## VRb3Te3Se (space group No. 160)
r2SCAN+rVV10 results
conduction-band effective mass: 1.40 m_e

## Cr2LuCsO8 (space group No. 164)
r2SCAN results
abs(CQ) for Lu: 549 MHz
highest pure quadrupole resonance frequency of lutetium: 118 MHz
Cr-site Vzz: -0.27 ×10²¹ V/m²
(Vxx − Vyy)/Vzz at the Cr site: 0.00
abs(CQ) for Cr: 0.994 MHz
highest pure quadrupole resonance frequency of chromium: 0.497 MHz

## Al9Ga2Zr4Si (space group No. 47)
r2SCAN results
number of electrons in occupied 4d states per Zr atom: 3.5
centroid of the occupied Zr 4d PDOS (EF = 0): -2.60 eV
number of electrons in occupied 4s states per Ga atom: 1.1
centroid of the occupied Ga 4s PDOS (EF = 0): -6.58 eV
number of electrons in occupied 4p states per Ga atom: 2.0
centroid of the occupied Ga 4p PDOS (EF = 0): -4.01 eV

## RbSnF3 (space group P21/c)
r2SCAN results
cell volume per atom: 20.5 Å^3/atom
experiment: volume 20.64 Å³/atom (296 K, diffraction)

## MgIr5Ga4 (space group P4/mmm)
r2SCAN results
reflectance (λ = 450 nm): 45 %
reflectance (λ = 550 nm): 46 %
reflectance (λ = 633 nm): 50 %
reflectance (λ = 650 nm): 51 %

## Cd3GeSe2F6 (space group No. 12)
HSE06 results
theoretical minimum direct band gap: 3.13 eV
theoretical electronic band gap Eg with SOC included: 3.02 eV

## Mn2MgNaO4 (space group No. 2)
r2SCAN+U results
hole mass mh at 4 degrees from [101]: 0.74 m_e
effective mass of holes at 8° to the ac-plane normal: 8.8 m_e

## ordered Mg0.5Cd0.5Br2 (space group No. 166)
r2SCAN+rVV10 shifted to the HSE06 gap results
long-wavelength index of refraction: 1.92
ion-clamped dielectric constant: 3.68
refractive index at 589 nm: 1.96
static electronic birefringence: 0.022
birefringence value (Δn) at λ = 589 nm: 0.024
Abbe number (νd): 30

## CeK2Te3O12 (space group No. 166)
r2SCAN results
Te-site Vzz: -19.9 ×10²¹ V/m²
(Vxx − Vyy)/Vzz at the Te site: 0.25

## LaSeO3F (space group No. 14)
r2SCAN results
conduction-band effective mass: 10.00 m_e

## In3ZnSr4 (space group No. 123)
r2SCAN results
cell volume per atom: 32.5 Å^3/atom

## In5IrSc (space group No. 123)
r2SCAN results
ΔEf: -0.39 eV atom⁻¹

## GaNiFe2 inverse Heusler alloy
r2SCAN results
slope of ln(magnetic moment) vs. ln(volume): 0.72
modulus of hydrostatic compression: 175 GPa

## YRu2RhC (space group P4/mmm)
r2SCAN results
ΔEf: -0.33 eV atom⁻¹

## C5H5CuIN3O2 (space group P21/c)
r2SCAN+rVV10 results
number of electrons in occupied 2p states per N atom: 2.9
occupied N 2p band center relative to the valence band maximum: -7.39 eV
number of electrons in occupied 1s states per H atom: 0.5
occupied H 1s band center relative to the valence band maximum: -8.14 eV
number of electrons in occupied 5p states per I atom: 5.4
occupied I 5p band center relative to the valence band maximum: -3.22 eV

## ZnCuF5 (space group No. 14)
r2SCAN results
largest local spin moment inside an integration sphere: 1.17 μB
stabilization energy of the best altermagnetic state over the best competing magnetic state: -9.6 meV per magnetic atom

## PdRbCsF4 (space group No. 47)
r2SCAN results
m*_DOS (electrons): 7.4 m_e
effective conduction band density of states (300 K): 5.1e+20 cm^-3
splitting between the lowest and second-lowest conduction bands: 3.12 eV
mh: 2.3 m_e
hole DOS mass mdh: 9.0 m_e
VB effective density of states at 300 K: 6.7e+20 cm^-3

## CuRhZr2 (space group No. 11)
r2SCAN results
absorptive part of the interband relative permittivity at 0.5 eV: 68
absorptive part of the interband relative permittivity at 0.75 eV: 54
absorptive part of the interband relative permittivity at 1 eV: 43
absorptive part of the interband relative permittivity at 1.25 eV: 33
absorptive part of the interband relative permittivity at 1.5 eV: 27
absorptive part of the interband relative permittivity at 2 eV: 19

## ULaSr2O6 (space group No. 14)
r2SCAN+U shifted to the HSE06 gap results
long-wavelength index of refraction: 1.95
ion-clamped dielectric constant: 3.78
refractive index at 589 nm: 1.98
static electronic birefringence: 0.023
birefringence value (Δn) at λ = 589 nm: 0.024
Abbe number (νd): 38

## Dy2Rh3Ge5 (space group Ibam)
r2SCAN results
absorptive part of the interband relative permittivity at 3 eV: 14
absorptive part of the interband relative permittivity at 5 eV: 9.8

## BiCsCl14 (space group No. 1)
r2SCAN+rVV10 results
stiffness coefficient c44: 1.4 GPa
stiffness coefficient c55: 2.6 GPa
stiffness coefficient c66: 3.0 GPa
stiffness coefficient c14: -0.5 GPa
stiffness coefficient c15: 1.6 GPa
stiffness coefficient c16: -0.3 GPa

## ThPbCs2S4 (space group No. 10)
r2SCAN+rVV10 results
compression modulus: 41 GPa

## AuBa8Ge2 (space group No. 12)
r2SCAN results
theoretical band-gap energy: 0.00 eV

## YHf4N6 (space group Cmcm)
r2SCAN results
average Bader volume of Y: 12.6 Å3
average Bader volume of Hf: 10.7 Å3
average Bader volume of N: 13.5 Å3